First-principles data

* rock-salt ZrN (Fm-3m): r2SCAN mass per unit volume 7.25 g/cm3, formation energy ΔEcp relative to the most competing phases 16 meV atom⁻¹, atomization energy per atom 7.17 eV atom⁻¹, density of states at the Fermi energy 0.32 per eV per atom; vs measured: density 7.35 g/cm³ (cubic, theoretical density), cohesive energy 7.52 eV per atom (NaCl type)
* TcMg16Sb7N24 (Pm, #6), without spin polarization: r²SCANh calculated band gap 1.1 eV
* Sn16Al31AuTe16 (P2, #3): HSEsol calculated band gap 0.7 eV
* MgBeF4 (P3121), (01-12) surface: r²SCAN+rVV10 ionization energy 9.5 eV
* (211)-oriented Mo2VSi6 surface (Immm, #71): r2SCAN surface formation energy 2.5 J/m²
* (110)-oriented thortveitite-type indium disilicate surface: r2SCAN ionization energy 7.6 eV
* Rh2NiYB (P4/mmm, #123): r2SCAN calculated band gap 0.0 eV
* Sn6IrRu (C2221, #20): r2SCAN mass per unit volume 9.52 g/cm3, atomization energy per atom 4.24 eV atom⁻¹, density of states at the Fermi energy 0.427 per eV per atom
* SnNiNa2O4 (P2/c, #13): r²SCAN+U compression modulus 116 GPa
* Ti2Al6Mg6BaO20 (R-3, #148): r²SCAN+U mass per unit volume 4.11 g/cm3, formation energy ΔEcp relative to the most competing phases 64 meV atom⁻¹
* KCaReO5 (P4/nmm): r2SCAN shear modulus 15 GPa, Young's modulus 40 GPa
* Ca2Rb3F7 (I4/mmm, #139): r²SCAN+rVV10 average volume per atom 18 Å³ per atom
* SnZr2Zn11Ba12S28 (P1, #1): HSEsol heat of formation -1.6 eV atom⁻¹
* TiZr2C3 (C2/m, #12): r2SCAN magnetization M 0.0 Bohr magnetons per atom
* MnFeCr10N12 (P4mm): r2SCAN average volume per atom 9 Å³ per atom
* Zr19NiBr19 (R-3, #148): r²SCAN+rVV10 mass per unit volume 5.75 g/cm3, formation energy ΔEcp relative to the most competing phases 87 meV atom⁻¹, atomization energy per atom 4.84 eV atom⁻¹, density of states at the Fermi energy 0.16 per eV per atom
* Cu2Sr8Li2NaSi4I2Cl3 (R-3m, #166): r²SCAN+rVV10 heat of formation -1.2 eV atom⁻¹
* Cd4Se3S (Pmn21, #31): r2SCAN average volume per atom 28 Å³ per atom
* MnMoN2 (P63/mmc): r2SCAN magnetization M 0.0 Bohr magnetons per atom
* ScH2I (Pcca): an optimally tuned hybrid (PBE-based, with a spin-orbit correction) min. direct gap minus Eg (optimally tuned hybrid DFT) 0.04 eV
* sodium ditungstate (Na2W2O7) (Cmce, #64): HSE06 calculated band gap 5.4 eV
* cubic arsenic trioxide: r²SCAN+rVV10 average volume per atom 16 Å³ per atom; vs measured: volume 16.97 Å³/atom (295 K, diffraction)
* (100)-oriented Ru4Ti3Hf surface (Im-3m, #229): r2SCAN workfunction 3.2 eV
* AlScMgSe4 (P4122, #91): HSE06 calculated lowest direct bandgap 1.48 eV, calculated fundamental gap including spin–orbit effects 1.33 eV